DFT results

Task: estimate the DFT-HSE06 result for Ti2RuMoC4 [P2/m].
Answer: calculated band-gap energy 0.00 eV

Q: What does AM05 give for AlLaF$_6$ [R-3, #148]?
A: The calculated band-gap energy is 6.74 eV.

Task: estimate the DFT-HSE06 result for Cd$_2$STe [I4$_1$/amd, #141].
Answer: calculated band-gap energy 0.00 eV

Task: estimate the evGW@r2SCAN result for Ga$_3$AlIn$_3$SbAs$_6$ [Cm, #8].
Answer: calculated band-gap energy 0.75 eV

Q: What does DFT-HSE06 give for Cu$_4$W [I4/mmm, #139]?
A: The calculated band-gap energy is 0.00 eV.

Q: What does DFT (LDA) give for W$_2$V$_3$Nb [P3m1, #156]?
A: The calculated band-gap energy is 0.00 eV.

Task: estimate the DFT (LDA) result for AuK$_5$Br$_4$ [C2/m, #12].
Answer: calculated band-gap energy 3.27 eV

Q: What does DFT-HSE06 give for TaNO [C2/m, #12] (biaxial ε$_∥$ = -2.4%, (100) plane)?
A: The calculated band-gap energy is 3.42 eV.
As measured, unstrained TaNO (C2/m) has a band gap of 2.03 eV (powder, optical).

Q: What does DFT-HSE06 give for Ga$_6$BAs$_7$ [R3m, #160] (same cell size and shape as Al$_6$BAs$_7$)?
A: The calculated band-gap energy is 0.60 eV.

Task: estimate the DFT-HSE06 result for InSrAs [P3m1, #156].
Answer: calculated band-gap energy 0.66 eV

Q: What does OFR2 give for Mo$_4$W$_3$Ta [Pmmm, #47]?
A: The calculated band-gap energy is 0.00 eV.

Task: estimate the DFT-r2SCAN result for Ga4PAsSb2 [Pmm2] (+0.75% uniaxial strain along [010]).
Answer: calculated band-gap energy 0.34 eV

Q: What does HSE12s give for dicopper antimonide [P6$_3$/mmc, #194]?
A: The calculated band-gap energy is 0.00 eV.
When Cu2Sb (P4/nmm) is measured, the band gap is 0 eV (a metal, no gap).

Task: estimate the DFT-HSE06 result for Ag2Ga2SeSTe2 [No. 5] (under biaxial strain of +1% in the (001) plane, other dimensions fixed).
Answer: calculated band-gap energy 1.36 eV

Q: What does TM give for CuAl2-type iron digermanide (-2.4% uniaxial strain parallel to [001])?
A: The calculated band-gap energy is 0.00 eV.
In experiments on unstrained FeGe2 (I4/mcm), the band gap is 0 eV (metallic, no gap).

Task: estimate the DFT-PBEsol result for AlZnLa [Imm2, #44] (biaxial ε$_∥$ = -1%, (001) plane).
Answer: calculated band-gap energy 0.00 eV

Task: estimate the DFT-HSE06 result for Hg$_3$NI$_3$ [Pm, #6].
Answer: calculated band-gap energy 0.73 eV

Q: What does HISS+SOC give for Sc$_3$LuS$_4$F$_4$ [I4mm, #107] (biaxial ε$_∥$ = +0.75%, (110) plane)?
A: The calculated band-gap energy is 2.15 eV.

Task: estimate the DFT-r2SCAN result for Lu2C3N6 [R-3c].
Answer: calculated band-gap energy 4.51 eV

Q: What does DD-RSH-CAM give for Au2CdI4 [P-42m]?
A: The calculated band-gap energy is 2.56 eV.

Q: What does DFT-HSE06 give for ZnNbSc$_2$ [P4/mmm, #123] (biaxially strained by -3.6% in the (100) plane, cell otherwise fixed)?
A: The calculated band-gap energy is 0.00 eV.

Task: estimate the DFT-HSE06 result for ZnPdLaCa [F-43m, #216].
Answer: calculated band-gap energy 0.00 eV

Task: estimate the DFT-HSE06 result for K$_2$H$_2$I$_3$Br [P3m1, #156].
Answer: calculated band-gap energy 4.87 eV

Task: estimate the DFT-HSE06 result for NbTaV [P3m1, #156] (same cell size and shape as TiTaNb).
Answer: calculated band-gap energy 0.00 eV